DFT results

formula & symmetry & method & remark & formation energy [eV per atom] & measured \\
\hline
AgCuSn & R3m, no. 160 & DFT-PBE & - & 0.2 & - \\
WTaC2 & P3m1 & DFT-PBEsol & - & 0.3 & - \\
SrCAs2 & R-3m, no. 166 & DFT-PBEsol & - & 0.3 & - \\
HfTaCN & P4/mmm & SCAN & doubtful: it includes the strain energy of another functional's geometry & -1.2 & - \\
CdPb2S2Se & I4/mmm, no. 139 & r2SCAN+rVV10 & doubtful: it includes the strain energy of another functional's geometry & -0.7 & - \\
L12 CuPt3 & Pm-3m & DFT-PBEsol & - & -0.1 & - \\
AlB2-type NbB2 & P6/mmm, no. 191 & DFT-PBEsol & - & -0.8 & formation enthalpy -181 kJ/mol, or -0.625 eV/atom (298 K, direct synthesis calorimetry) \\
TiS2 & I41/amd, no. 141 & MACE-MPA-0 (machine-learned potential) & - & -1.1 & TiS2 (hexagonal, P-3m1): formation enthalpy -407.1 kJ/mol, or -1.406 eV/atom (298 K) \\
HfTaN2 & P-6m2, no. 187 & DFT (LDA) & doubtful: it includes the strain energy of another functional's geometry & -2.0 & - \\
TiNb2Ru3 & P4/mmm, no. 123 & DFT (LDA) & doubtful: it includes the strain energy of another functional's geometry & -0.4 & - \\
TiWN2 & P-6m2, no. 187 & PET-OMAD-S (machine-learned potential) & - & -1.2 & - \\
TiWCo6 & P-6m2, no. 187 & DFT-PBEsol & - & -0.2 & - \\